Q: What does GGA-PBEsol give for RuIr(100) (C2/m, #12) (4.4-Å-thick slab)?
A: The density of states within about 0.2 eV of the Fermi energy is 1.488 states/eV per atom.

Task: estimate the HSE06@PBE result for silver tetrafluoroaurate (AgAuF4) (I4/mcm, #140).
Answer: computed gap between the highest occupied and lowest unoccupied levels 2.754 eV

Q: What does r²SCAN give for neutral H_i in GeSi2 (C2/m, #12) (Ge-rich environment, 36 atoms per supercell) (remark: doubtful: it includes the strain energy of another functional's geometry)?
A: The formation energy E_f is 1.54 eV.

Task: estimate the GGA-PBEsol result for ordered Sn0.5Ge0.5O2(010) (Cmmm, #65) (13.1-Å-thick slab).
Answer: surface formation energy 1.11 J m⁻²

As measured, In2Te5 (phase not stated) has a formation enthalpy of -45.8 kcal/mol (298 K).
Q: What does PBE+D3(BJ) give for diindium pentatelluride (In2Te5) (I4/m, #87)?
A: The ΔH_f is -0.29 eV per atom.

Task: estimate the r²SCAN result for HfMoN2(11-20) (P-6m2, #187) (5.9-Å-thick slab).
Answer: density of states within about 0.2 eV of the Fermi energy 0.805 states/eV per atom

Task: estimate the GGA-PBE result for neutral V_O (site 6 of 6) in MgZn5O6 (Cm, #8) (36-atom cell, μ_i = μ_i(pure element)).
Answer: formation energy E_f 4.13 eV

Task: estimate the GGA-PBEsol result for Mg5CdS6 (P31m, #157).
Answer: maximum phonon frequency at Γ (simulation cell) 347.6 1/cm and E_mix (ref. CdS and MgS, both P63mc) 0.568 meV per atom

Q: What does GGA-PBE give for neutral V_Na in ordered Na0.5K0.5Cl (R-3m, #166) (28-atom simulation cell)?
A: The mean outward relaxation of the nearest neighbours around the defect is 0.215 Å and the largest host-atom relaxation distance is 0.237 Å.

Task: estimate the MACE-MPA-0 (machine-learned potential) result for CoNiSi(110) (F-43m, #216) (7.6-Å-thick slab).
Answer: surface formation energy 1.38 J m⁻²

In the lab, SnO2 (P42/mnm) shows an ionisation energy of 7.9 eV (valence band maximum relative to vacuum).
Q: What does PBEsol+D3(BJ) give for the (100) surface plane of tin dioxide (SnO2) (I4/m, #87) (16.0-Å-thick slab)?
A: The ionization potential (IP) is 7.09 eV.

Task: estimate the GGA-PBEsol result for Si2GeC (P-4m2).
Answer: density of states within about 0.4 eV of the Fermi energy 0.204 states/eV per atom

Q: What does GGA-PBE give for GaInN2 (R-3m)?
A: The average volume per atom is 11.4 Å³ per atom.

Experimentally, GaTe (P63/mmc) has a smallest direct gap of 1.45 eV (film, optical transmission).
Q: What does PBE+D3 give for a sheet of hexagonal gallium telluride (P63/mmc, #194) (2-layer slab)?
A: The computed smallest valence-to-conduction band gap at the same k-point is 1.073 eV.

Q: What does GGA-PBEsol give for Nb substituting for Mo (site 3 of 3) in Ta3Mo3Al2C4 (P3m1) (16.7% Nb)?
A: The unit cell dimension a is 3.056 Å, the unit cell dimension c is 18.81 Å, the mean distance between the dopant and its 3 nearest neighbours is 2.179 Å and the relative change in volume per atom is 0.732 %.

Q: What does r²SCAN give for ordered RbCl0.5I0.5(110) (P4/mmm, #123) (14.6-Å-thick slab)?
A: The surface formation energy is 0.15 J m⁻².

Q: What does HSE give for a sheet of ordered InSe0.5S0.5 (P-3m1, #164) (2-layer slab)?
A: The E_vac − E_CBM is 4.30 eV.

Q: What does GGA-PBE give for Al3GaH12 (R-3m)?
A: The average volume per atom is 11.9 Å³ per atom.

Task: estimate the DFT-LDA result for ordered PdTe1.25Se0.75 (R3, #146).
Answer: average volume per atom 21.5 Å³ per atom

As measured, CdS (P63mc) has an ionisation energy of 7.26 eV (photoemission).
Task: estimate the GGA-PBE result for the (11-20) surface plane of greenockite (cadmium sulphide) (4.2-Å-thick slab).
Answer: ionization potential (IP) 6.17 eV

Q: What does DFT-LDA give for Mo2CrN3 (P-6m2, #187)?
A: The density of states within about 0.4 eV of the Fermi energy is 0.642 states/eV per atom.

When SrTiO3 (Pm-3m) is measured, the bulk modulus is 174 GPa (perovskite, isotropic aggregate).
Task: estimate the GGA-PBEsol result for tausonite (STO).
Answer: incompressibility 186 GPa

Task: estimate the GGA-PBE result for Hg2ZnTe3(100) (Imm2, #44) (9.1-Å-thick slab).
Answer: mean nearest-neighbour distance 2.704 Å, extent of the slab's atomic coordinates along the surface normal 7.399 Å and minimum atomic pair distance r_min 2.616 Å

Task: estimate the rSCAN result for the (100) surface of Li2BaGa2 (I4/mmm) (9.9 Å film) (remark: doubtful: it includes the strain energy of another functional's geometry).
Answer: surface formation energy 0.58 J m⁻²

Q: What does MACE-MPA-0 (machine-learned potential) give for ordered Cs2Na0.5Li0.5SbCl6 (I4/mmm, #139)?
A: The Voigt–Reuss–Hill shear modulus is 9.54 GPa, the Young's modulus (Voigt–Reuss–Hill average) is 23.72 GPa, the maximum phonon frequency at Γ (simulation cell) is 283.8 1/cm and the E_mix (ref. Cs2LiSbCl6 and Cs2NaSbCl6, both P4/mmm) is -3.977 meV per atom.

Task: estimate the LDA (VWN) result for a sheet of ZrSnS2Se2 (P2/m, #10) (2-layer slab) (remark: doubtful).
Answer: density of states within about 0.2 eV of the Fermi energy 0.180 states/eV per atom

Q: What does GGA-PBEsol give for the (001) surface plane of ferruccite (sodium fluoroborate) (3.5-Å-thick slab)?
A: The E_vac − E_CBM is 1.52 eV.

Q: What does GGA-PBEsol give for neutral V_Se (site 1 of 3) in TiSn2S3Se3 (P3m1, #156) (36-atom cell, μ_i = μ_i(pure element)) (remark: doubtful: it includes the strain energy of another functional's geometry)?
A: The formation energy E_f is 1.22 eV.

When AlAg (R-3m) is measured, the volume is 17.18 Å³/atom (diffraction).
Task: estimate the MACE-MPA-0 (machine-learned potential) result for AlAg (P4/mmm).
Answer: average volume per atom 16.8 Å³ per atom

Task: estimate the GGA-PBEsol result for MgCd5 (P-62m).
Answer: density of states within about 0.4 eV of the Fermi energy 0.270 states/eV per atom, Drude ħω_p (rms average over x, y and z) 6.493 eV, intraband plasma frequency ω_p (E ∥ ab) 5.853 eV, c-axis unscreened plasma energy 7.613 eV, product of resistivity and electron mean free path, averaged over directions 14.28 10⁻¹⁶ Ω m² and basal-plane ρλ 16.58 10⁻¹⁶ Ω m²

Q: What does GGA-PBE give for NbGa3(100) (I4/mmm, #139) (7.5-Å-thick slab) (remark: doubtful: it includes the strain energy of another functional's geometry)?
A: The surface formation energy is 1.52 J m⁻².

Task: estimate the r²SCAN result for ordered Ba0.5Sr0.5F2(100) (P4/nmm, #129) (4.2-Å-thick slab).
Answer: E_vac − E_CBM 0.64 eV